| crystal | symmetry | system | method | remark | result | experimental value |
|---|---|---|---|---|---|---|
| CuHg(SeO<sub>3</sub>)<sub>2</sub> | P2<sub>1</sub>/c, no. 14 | - | vdW-DF3-opt2 | in its own antiferromagnetic order | net magnetization 0.00 Bohr magnetons per atom | - |
| NaInO<sub>2</sub> | R-3m, no. 166 | - | SCAN | - | enthalpy of formation -1.89 eV per atom | - |
| perovskite PrScO<sub>3</sub> | - | - | r2SCAN+D4 | - | ε(0) 23.4 | PrScO3 (Pnma): static permittivity = 29 (film, along b, microwave microscopy) |
| Rb<sub>3</sub>Ta<sub>2</sub>AsS<sub>11</sub> | Cc, no. 9 | - | MS2 | - | theoretical smallest valence-to-conduction band separation at the same k-point 2.33 eV | optical gap = 2.21 eV (powder, electronic absorption spectroscopy) |
| BaSO<sub>4</sub> | Pnma, no. 62 | - | MS2 | - | length of lattice vector a 8.908 Å; length of lattice vector b 5.449 Å; cell parameter along the c axis 7.178 Å | a = 8.879, b = 5.454, c = 7.154 Å (diffraction, on the paper's own axes) |
| LiNb3O8 | P21/c | - | HSEsol | - | atomic volume 11.1 Å3/atom | volume = 11.39 Å³/atom (diffraction) |
| Co3Sn2S2 | R-3m | - | revPBE+D3 | - | longitudinal elastic wave velocity 5.38 km/s; transverse sound speed c<sub>T</sub> 3.10 km/s; Debye temperature θ<sub>D</sub> 415 K | - |
| TbB2 | P6/mmm | - | MACE-MPA-0 (a learned potential that was trained on PBE), at its own relaxed structure and not DFT's | - | enthalpy of formation -0.55 eV per atom | - |
| defect chalcopyrite ZnGa<sub>2</sub>S<sub>4</sub> | - | on the r2SCAN structure | QSGW with the vertex | - | theoretical energy gap 4.12 eV | - |
| hexagonal CdS | - | - | PBE0 | - | compression modulus 60 GPa | bulk modulus = 62 GPa (wurtzite, 298 K) |
| CuP<sub>2</sub> | P2<sub>1</sub>/c, no. 14 | - | PBE0 | - | theoretical smallest valence-to-conduction band separation at the same k-point 2.26 eV | - |
| B33 ZrNi | Cmcm, no. 63 | - | PBEsol | - | length of lattice vector a 3.256 Å; length of lattice vector b 9.875 Å; cell parameter along the c axis 4.019 Å | a = 3.262, b = 9.972, c = 4.103 Å (orthorhombic Cmcm, 300 K, powder XRD, on the paper's own axes) |
| chalcopyrite ZnGeP<sub>2</sub> | I-42d, no. 122 | - | MS2 | - | theoretical smallest valence-to-conduction band separation at the same k-point 1.64 eV | smallest direct gap = 2.37 eV (chalcopyrite, 298 K) |
| BaAg<sub>2</sub>SnS<sub>4</sub> | I222, no. 23 | - | r2SCAN+D3 | - | enthalpy of formation -0.93 eV per atom | - |
| Na2Ti6O13 | C2/m | on the r2SCAN structure | LC-ωPBE | - | theoretical energy gap 10.04 eV | band gap = 3.5 eV (powder) |
| cubic double perovskite Ba<sub>2</sub>ZnWO<sub>6</sub> | - | - | PBE+U | - | ε<sub>inf</sub> 4.82 | - |
| Ru3Sn7 | Im-3m | - | revPBE | - | atomic volume 21.6 Å3/atom | volume = 20.46 Å³/atom (293 K, diffraction) |
| chalcopyrite CuFeS<sub>2</sub> | - | - | r2SCAN | - | length of lattice vector a 5.262 Å; cell parameter along the c axis 10.398 Å | a = 5.25 Å (chalcopyrite, 298 K) |
| chalcopyrite CdGeAs2 | I-42d | - | B3LYP | - | polycrystalline shear modulus G 30.1 GPa; orientation-averaged Young's modulus 75.8 GPa; effective isotropic Poisson ratio 0.259; single-crystal elastic constant C11 84.2 GPa; single-crystal elastic constant C12 38.2 GPa; single-crystal elastic constant C13 38.3 GPa | shear modulus = 28 GPa, Young's modulus = 76.2 GPa, Poisson's ratio = 0.32, C11 = 98 GPa (single crystal), C12 = 59.6 GPa (chalcopyrite, single crystal, 290 K, ultrasonic wave velocity), C13 = 59.6 GPa (single crystal) |
| NaOsO<sub>3</sub> | Pnma, no. 62 | - | BLYP | - | atomic volume 11.4 Å3/atom | - |
| cubic Y<sub>2</sub>O<sub>3</sub> | Ia-3, no. 206 | - | PBE0 | - | length of lattice vector a 10.589 Å | a = 10.604 Å (cubic, X-ray diffraction) |
| perovskite YTiO<sub>3</sub> | - | - | r2SCAN | - | atomic volume 11.5 Å3/atom | volume = 11.55 Å³/atom (293 K, diffraction) |
| CsCl-type CsBr | Pm-3m, no. 221 | - | optB86b-vdW | - | compression modulus 17 GPa | bulk modulus = 15.6 GPa (adiabatic) |
| α-BiFeO<sub>3</sub> | - | - | r2SCAN+rVV10 | - | Fe spin moment 3.74 μB | ordered moment = 3.8 μB (for Fe, approximate) |
| δ-TiN | - | - | r2SCAN+D4 | - | single-crystal elastic constant C33 637 GPa; single-crystal elastic constant C44 183 GPa; single-crystal elastic constant C66 183 GPa | C44 = 163 GPa (cubic) |
| magnetoplumbite (PbFe<sub>12</sub>O<sub>19</sub>) | - | - | PBE+U | - | enthalpy of formation -1.62 eV per atom | - |
| monoclinic WO<sub>2</sub> | - | - | r2SCAN+U | - | enthalpy of formation -1.98 eV per atom | formation enthalpy = -589.5 kJ/mol (298.15 K) |
| IrS<sub>2</sub> | Pnma, no. 62 | - | PET-OMATPES (a learned potential that was trained on r2SCAN), at its own relaxed structure and not DFT's | - | atomic volume 16.8 Å3/atom | volume = 16.54 Å³/atom (diffraction) |
| CuAl2-type Fe<sub>2</sub>B | - | - | optB86b-vdW | - | atomic volume 8.8 Å3/atom | volume = 9.24 Å³/atom (diffraction) |
| LaNiC<sub>2</sub> | Amm2, no. 38 | - | optB86b-vdW | - | longitudinal elastic wave velocity 6.09 km/s; transverse sound speed c<sub>T</sub> 3.46 km/s; Debye temperature θ<sub>D</sub> 475 K | Debye temperature = 450 K (orthorhombic Amm2, ceramic, calorimetric, specific heat) |
| stannite Cu<sub>2</sub>ZnSnSe<sub>4</sub> | - | - | vdW-DF3-opt2 | the same as without the splitting, since it is a metal in vdW-DF3-opt2 | highest Γ-point phonon frequency including LO-TO splitting 218 cm-1 | - |
| chalcopyrite CuInSe<sub>2</sub> | I-42d, no. 122 | - | r2SCANh | - | enthalpy of formation -0.62 eV per atom | formation enthalpy = -200 kJ/mol, or -0.52 eV/atom |